InO₄V-V, under 3 GPa pressure by DFT (PBEsol) → V/N 10.8 Å³ per atom [experimental value: InO4V (Cmcm) at ambient pressure: volume 13.53 Å³/atom (diffraction)]
TlPbI3 [I4/mcm] by DFT (r2SCAN) (remark: without LO-TO splitting) → maximum zone-center phonon frequency (no LO-TO splitting) 121 1/cm
hexagonal TeZn [P6₄22], (112̄0)-plane biaxial strain: -2.4% by WC → wavenumber of the lowest-lying optical phonon at the Brillouin zone centre (negative if imaginary) 13.71 1/cm
trigonal Pt₃S₆Te₂Ti [P3m1] by HSE06+D3(BJ) → electronic DOS in a window of about ±0.4 eV centered on the Fermi energy 0.456 states/eV per atom, spin polarization near E_F 16.11 %, maximum local spin moment 0.228 μ_B
orthorhombic Mo₅Sc [Cmmm] by hybrid DFT (HSE06) → V/N 16.0 Å³ per atom
cubic Cl₆Fr₂GaTl [Fm3̄m] by DFT (r2SCAN) → V/N 32.1 Å³ per atom
tetragonal PtWZr₆ [I4/mmm], under 3 GPa pressure by optPBE-vdW → V/N 20.4 Å³ per atom
cubic Cd₃MgO₄ [P4̄3m], +1.5% strain applied along the [110] axis by MACE-MPA-0+D3(BJ) (machine-learned potential) → E(ε) − E(0) 0.631 meV/atom, uniaxial stress (tension positive) 0.872 GPa
tetragonal BrI₂Li₃ [I4/mmm] by DFT (r2SCAN) → V/N 25.4 Å³ per atom
monoclinic MoTa₅ [C2/m], keeping the V₅Mo lattice by DFT-LDA → electronic DOS in a window of about ±0.2 eV centered on the Fermi energy 0.831 states/eV per atom
cubic Nb₃Rh [Fm3̄m] by HSEsol → V/N 16.1 Å³ per atom [experimental value: Nb3Rh (Pm-3n): volume 16.73 Å³/atom (diffraction)]
cubic HfIn₃N₄ [Pm3̄m] by SCAN+rVV10 → electronic DOS in a window of about ±0.2 eV centered on the Fermi energy 0.258 states/eV per atom
tetragonal Co₃MoRu₃Ti [P4̄m2] by DFT (r2SCAN) → room-temperature resistivity 19.8 μΩ-cm
Ba2AgCuAs2 [P-6m2] by DFT (r2SCAN) (remark: without LO-TO splitting) → maximum zone-center phonon frequency (no LO-TO splitting) 184 1/cm
W3Si4 [I4/mmm], +1.12% shear strain between [110] and [001] by MS0 → electronic DOS in a window of about ±0.2 eV centered on the Fermi energy 0.154 states/eV per atom, E(ε) − E(0) 1.205 meV/atom, shear stress 2.518 GPa
tetragonal AlCo₄In₅Ni₂ [I4/mmm] by DFT (PBEsol) → v_t (polycrystal) 2.528 km s⁻¹, elastic Debye temperature θ_D 349.0 K